- monoclinic YbNbO4: r2SCAN C46 -1.9 GPa
- Ti3GaC (space group C2/m, No. 12): r2SCAN number of electrons in occupied 3d states per Ti atom 2.8, occupied Ti 3d band center relative to the Fermi level -1.76 eV, number of electrons in occupied 4s states per Ga atom 1.2, occupied Ga 4s band center relative to the Fermi level -6.74 eV, number of electrons in occupied 4p states per Ga atom 2.5, occupied Ga 4p band center relative to the Fermi level -2.70 eV
- V2Co9Zn (space group P4/mmm, No. 123): r2SCAN magnetization 0.77 T, spin polarisation at the Fermi level -86 %
- LaNbO4 (space group P2/c, No. 13): r2SCAN lanthanum electric field gradient (Vzz) -5.51 ×10²¹ V/m², ηQ(La) 0.24, La quadrupolar coupling constant CQ (absolute value) 27.4 MHz, highest ν_NQR(La) 5.84 MHz, niobium electric field gradient (Vzz) -11.0 ×10²¹ V/m², ηQ(Nb) 0.15 [experimental value: LaNbO4 (C2/c): field gradient asymmetry 0.44 (for La, by nuclear magnetic resonance, on a powder), quadrupole coupling 36 MHz (for La, for ¹³⁹La, by nuclear magnetic resonance, on a powder)]